DFT results

Task: estimate the PET-OMAD-S (machine-learned potential) result for InB4Sb5 in Imm2.
Answer: Voigt–Reuss–Hill shear modulus 52.29 GPa, Hill Young's modulus E_H 129.8 GPa, Voigt-Reuss-Hill Poisson ratio ν_VRH 0.241, empirical Vickers hardness estimate 7.896 GPa, longitudinal acoustic velocity (polycrystalline average) 4.947 km/s and polycrystalline transverse sound velocity 2.888 km/s

Task: estimate the DFT-HSE06 result for Ni7Al in I4/mmm (-1.5% biaxial strain in the (100) plane).
Answer: total magnetic moment per atom 0.6 μB/atom

Task: estimate the PBEsol+DMFT result for RuPd intermetallic in R-3m.
Answer: largest paramagnetic-state d-shell local moment at long times 0.289 μB, largest equal-time local magnetic moment of any d shell 1.633 μB and quasiparticle mass enhancement 1.282

Q: What does DFT-PBEsol give for the titanium niobium germanide TiNbGe in I4/mmm (constrained to the TiVGe lattice)?
A: The minimum optical phonon frequency ω_min at the Γ point (imaginary modes negative) is 124.4 cm-1.

Q: What does PET-OMat-S (machine-learned potential) give for the lanthanum rhodium germanide La2Rh3Ge in R-3m (biaxial ε_∥ = -3%, (0001) plane)?
A: The minimum optical phonon frequency ω_min at the Γ point (imaginary modes negative) is 71.59 cm-1.

Task: estimate the DFT-PBEsol result for Sn2As2Te5 in Cm (on the lattice of Sn2Sb2Te5) (remark: without LO-TO splitting).
Answer: top zone-centre optical mode 161 cm-1

Task: estimate the HSE12 result for LaAu2In2 in I4/mmm.
Answer: DOS near E_F (about ±0.2 eV) 0.424 states/eV per atom

Task: estimate the DFT-r2SCAN result for CaYGaSi in Amm2.
Answer: volume per atom 24 Å^3/atom

Q: What does DFT (LDA) give for Ba2GaSbO6 in Fm-3m?
A: The minimum optical phonon frequency ω_min at the Γ point (imaginary modes negative) is 134.0 cm-1.

Q: What does DFT-r2SCAN give for CdSiP2 in I-42d (biaxial ε_∥ = -1%, (100) plane)?
A: The volume per atom is 21 Å^3/atom.

Q: What does HSE06+D3(BJ) give for the magnesium tin oxide MgSnO3 in P21/m ((001)-plane biaxial strain: +3%, cell clamped out of plane) (remark: without LO-TO splitting)?
A: The top zone-centre optical mode is 755 cm-1.

Q: What does DFT-PBEsol give for MoIn4 in Im-3m?
A: The Voigt-Reuss-Hill Poisson ratio ν_VRH is 0.225, the longitudinal acoustic velocity (polycrystalline average) is 4.513 km/s, the polycrystalline transverse sound velocity is 2.688 km/s and the Θ_D (elastic) is 302.3 K.

Task: estimate the r²SCAN+D3(BJ) result for Ag2CdGeS2Te2 in C2 (remark: doubtful: it includes the strain energy of another functional's geometry).
Answer: ΔE_f -0.3 eV/atom

Task: estimate the HSEsol+SOC result for chalcopyrite ZnGeP2 in I-42d (+1% biaxial strain in the (110) plane, other dimensions held) (remark: without LO-TO splitting).
Answer: top zone-centre optical mode 400 cm-1
In the lab, unstrained ZnGeP2 (I-42d) shows a highest zone-centre phonon of 399 cm⁻¹ (optical phonon spectroscopy).

Task: estimate the r²SCAN+D3(BJ)-ATM result for the indium titanium oxide In2Ti2O7 in C2/m.
Answer: calculated E_gap 3.8 eV

Q: What does PBEsol+D3 give for Si3CN4 in Pm (remark: doubtful: it includes the strain energy of another functional's geometry)?
A: The enthalpy of mixing ΔH_mix from the Pnnm end members CN and SiN is 186.4 meV atom⁻¹.

Task: estimate the PET-OMAD-S (machine-learned potential) result for cubic perovskite KTaO3 (+1% strain applied along the [111] axis) (remark: without LO-TO splitting).
Answer: top zone-centre optical mode 527 cm-1
As measured, unstrained KTaO3 (cubic perovskite, Pm-3m) has a highest zone-centre phonon of 838 cm⁻¹ (295 K, infrared reflectance).

Q: What does HSE06+D3 give for RhAlI6 in C2?
A: The minimum optical phonon frequency ω_min at the Γ point (imaginary modes negative) is 53.66 cm-1.

Q: What does DFT-r2SCAN give for CsNO3 in R32?
A: The ΔE_f is -1.0 eV/atom.
As measured, CsNO3 (P31) has a formation enthalpy of -1.05 eV/atom (298 K).

Task: estimate the DFT-r2SCAN result for the silver gold telluride Ag3AuTe2 in R32.
Answer: highest zone-center phonon frequency of the computed cell 186.1 cm-1

Task: estimate the DFT-r2SCAN result for the calcium tungsten arsenide Ca3W2As6 in I4/mmm.
Answer: ΔE_f -0.5 eV/atom

Task: estimate the LDA (VWN) result for HfZrCSb in P63mc.
Answer: calculated E_gap 0.0 eV

Task: estimate the DFT-r2SCAN result for CsKWO2F4 in Cm (biaxial ε_∥ = -1.5%, (001) plane).
Answer: length of lattice vector a 10.76 Å, lattice parameter b 5.875 Å, c lattice constant 5.021 Å, crystal density 4.853 g/cc, average nearest-neighbour interatomic distance 2.099 Å and minimum distance from O to its nearest neighbors 1.794 Å

Q: What does SG4 give for RbYTe2 in P-3m1?
A: The ε_s is 13.

Q: What does DFT-r2SCAN give for PdInNiSn2 intermetallic in P3m1 (constrained to the PdAuNiSn2 lattice)?
A: The average nearest-neighbour interatomic distance is 2.663 Å and the mean In-site bond distance (CN = 11) is 2.958 Å.

Task: estimate the B1WC result for the indium gallium zinc oxide InGaZnO4 in R3m.
Answer: calculated smallest direct gap 2.664 eV
Measurements on InGaZnO4 (R-3m) find a band gap of 3.27 eV (powder, optical gap).

Task: estimate the DFT-PBEsol result for In4PAsSb2 in P-42m.
Answer: elastic modulus C44 30.43 GPa, Voigt-Reuss-Hill Poisson ratio ν_VRH 0.297, empirical Vickers hardness estimate 3.573 GPa, longitudinal acoustic velocity (polycrystalline average) 3.859 km/s, polycrystalline transverse sound velocity 2.075 km/s and Θ_D (elastic) 220.7 K

Q: What does TM give for Pd4AuIn intermetallic in C2/m (pressure: 3 GPa)?
A: The calculated E_gap is 0.0 eV.

Q: What does optB88-vdW give for BaSrLaTaO6 in Cm?
A: The electron effective mass is 0.91 m_e.

Task: estimate the rev-vdW-DF2 result for ordered In0.25Al0.75As in P3m1.
Answer: ΔE_f -0.4 eV/atom

Task: estimate the DFT-PBEsol result for ordered Ta0.5Nb0.5Ni3 in Cmmm.
Answer: ΔE_f -0.4 eV/atom

Q: What does DFT-PBEsol give for ordered MgSe0.8Te0.2 in R3m?
A: The Θ_D (elastic) is 225.8 K.